When wurtzite CdSe (space group P63mc) (-1% axial strain in the [1-100] direction) is calculated with evGW@r2SCAN, the computed band gap Eg is 1.6 eV. As measured, unstrained CdSe (P63mc) has a band gap of 1.7 eV (bulk).
When LaAu2Pt3 (space group Cmmm) is calculated with BEEF-vdW, the computed band gap Eg is 0.0 eV.
We ran DFT-HSE06 on K4PdPtH4 (space group Cmmm) and found that its computed band gap Eg is 1.6 eV.
When MoP2 (space group C2/m) (at 6 GPa) is calculated with DFT (LDA), the computed band gap Eg is 0.0 eV. Measurements on MoP2 (orthorhombic Cmc21) at ambient pressure find a band gap of 0 eV (metallic, no gap).